Computed values

With MS2, we obtain for Ca2MgCdN2I2 [Cmm2, No. 35] a calculated energy gap of 0.87 eV.
With rVV10, we obtain for In3GaSe3S [P3m1, No. 156] (under biaxial strain of +2% in the (0001) plane) a strain energy Es of 5.175 meV/atom and a half-trace of the in-plane stress tensor (compression negative) of 1.411 GPa.
Calculations on NaGdGa6 [P4/mmm, No. 123] (under biaxial strain of -3% in the (110) plane) with DFT (PBE) yield a cell volume per atom of 19.1 Å³ per atom.
With HSE06@PBE, we obtain for a sheet of InTe a calculated smallest valence-to-conduction band gap at the same k-point of 2.126 eV.
Calculations on AlInN2 [R-3m] with DFT (PBE) yield a Voigt–Reuss–Hill shear modulus of 122.8 GPa, an E_VRH of 305.5 GPa, an elastic stiffness constant C11 of 380.7 GPa, an elastic stiffness constant C12 of 127.9 GPa and an elastic stiffness constant C13 of 81.37 GPa.
With CHGNet 0.3.0 (machine-learned potential), we obtain for violarite (FeNi2S4) (under biaxial strain of -0.75% in the (111) plane) a strain energy Es of 0.464 meV/atom and a half-trace of the in-plane stress tensor (compression negative) of -0.738 GPa.
With MACE-MPA-0 (machine-learned potential), we obtain for MoNi2Al [Fm-3m] a ΔEf of -0.17 eV per atom.
With DFT (PBEsol), we obtain for GaAlNP [P3m1, No. 156] (under biaxial strain of -3% in the (10-10) plane) a calculated energy gap of 0.00 eV.
Calculations on Ca2LaCP [P4mm] (at 4 GPa) with TPSS yield an electronic DOS in a window of about ±0.2 eV centered on the Fermi energy of 0.283 states/eV per atom.
With DFT-LDA, we obtain for zinc-blende AlAs [F-43m] (+2.4% uniaxial strain along [001]) a cell volume per atom of 22.6 Å³ per atom. In the lab, unstrained AlAs (F-43m) shows a volume of 22.67 Å³/atom (diffraction).
With PET-OMAD-S (machine-learned potential), we obtain for InGaN2 [P3m1] (at 6 GPa) a cell volume per atom of 12.9 Å³ per atom.
Calculations on rutile MgF2 [P4_2/mnm, No. 136] with DFT (r2SCAN) yield a lowest zone-center optical phonon frequency (negative if imaginary) of 84.37 cm-1 and a ⟨ε∞⟩ of 1.952. In experiments on it, the electronic permittivity is 1.9 (rutile).
With DFT (r2SCAN), we obtain for Na2GeO3 [Cmc2_1, No. 36] (under biaxial strain of +3% in the (001) plane) a half-trace of the in-plane stress tensor (compression negative) of 3.521 GPa.
With WC, we obtain for a two-dimensional crystal of NbSe2 (uniaxial Δa/a0 = +2% at fixed transverse dimensions, with a the shortest lattice vector) an electron work function of 5.66 eV.
Calculations on Zn2SnGeO6 [R3] with DFT-LDA yield a ΔEf of -1.87 eV per atom.
Calculations on wurtzite GaAs [P63mc] (-0.75% uniaxial strain along [0001]) with HSE06@PBE yield a calculated energy gap of 1.20 eV. As measured, unstrained GaAs (F-43m) has a band gap of 1.42 eV (300 K).